First-principles data

Calculations on the (11-20) surface of wurtzite InP (space group P63mc) (6.3 Å film) with HSE06@PBE yield a calculated band gap Eg of 1.90 eV. Experimentally, InP (P63mc) has a band gap of 1.42 eV (nanostructure, 300 K, photoluminescence).
Calculations on P substituting for S in a sheet of InS (12.5% P) with PBEsol yield an ionization energy of 5.93 eV.
Calculations on a Sn_Ta center in Li2TaNbO6 (space group No. 146) (1 in 4) with r2SCAN yield an a-axis length of 5.139 Å, a cell parameter along the c axis of 13.91 Å, an average nearest-neighbor distance at the 6-coordinate dopant site of 2.053 Å and a ΔV/V (per-atom volumes) of 0.606 %.
With PET-OMAD-S (machine-learned potential), we obtain for a neutral Ru vacancy in MoRu (space group P-6m2) (36-atom cell, Ru-rich) a defect formation enthalpy ΔHf of 3.12 eV.